Calculated properties

skippenite (Bi2Se2Te) (R-3m, No. 166), under biaxial strain of +1.5% in the (0001) plane, other dimensions fixed; DFT (LDA); theoretical electronic band gap: 0.4 eV [expt.: unstrained Bi2Se2Te (alloy, R-3m): band gap 0.25 eV (ARPES at 10-80 K)]
tetragonal AlGa2Zr (I-4m2, No. 119); HSE03+SOC; theoretical electronic band gap: 0.0 eV
Y3Sc2AlN6 (P4/mmm); hybrid DFT (HSE06); theoretical electronic band gap: 1.0 eV
orthorhombic InS (Pnnm, No. 58); hybrid DFT (HSE06); theoretical electronic band gap: 2.2 eV [expt.: band gap 1.9 eV (orthorhombic)]
rhombohedral Mo2SSeTe2 (R3m, No. 160), biaxially strained by -1.2% in the (0001) plane; hybrid DFT (HSE06); theoretical electronic band gap: 1.0 eV
zinc-blende GaSb (F-43m), +1.5% shear strain between [110] and [001]; WC; theoretical electronic band gap: 0.0 eV [expt.: unstrained GaSb (F-43m): band gap 0.8 eV (80 K, optical absorption edge)]
Y4GaSi3 (Cm); hybrid DFT (HSE06); theoretical electronic band gap: 0.0 eV
AlGa3TeSe2S (Pm); HSE06+D3(BJ); theoretical electronic band gap: 1.4 eV
monoclinic Ga2AlAg3O6 (C2/m, No. 12), ε_[001] = -1%, uniaxial; DFT (LDA); theoretical electronic band gap: 0.9 eV
orthorhombic Bi2CdBa2 (Cmc21, No. 36); hybrid DFT (HSE06); theoretical electronic band gap: 0.5 eV
tetragonal Ru2LaAlGe2 (P4mm, No. 99); hybrid DFT (HSE06); theoretical electronic band gap: 0.0 eV
trigonal FeV2 (P-3m1, No. 164); hybrid DFT (HSE06); theoretical electronic band gap: 0.0 eV
monoclinic PtSnS2Te2 (P2/m, No. 10); HSE06+D3(BJ); theoretical electronic band gap: 0.7 eV
hexagonal Hf6Se5S (P-62m, No. 189); hybrid DFT (HSE06); theoretical electronic band gap: 0.0 eV
orthorhombic CuPt2Ni (Pmmm, No. 47); PBEsol+DMFT; theoretical electronic band gap: 0.0 eV
orthorhombic TaYN2O (Ima2, No. 46); DFT (PBEsol); theoretical electronic band gap: 1.0 eV [expt.: TaYN2O (alloy, Pnma): band gap 2.1 eV (diffuse reflectance)]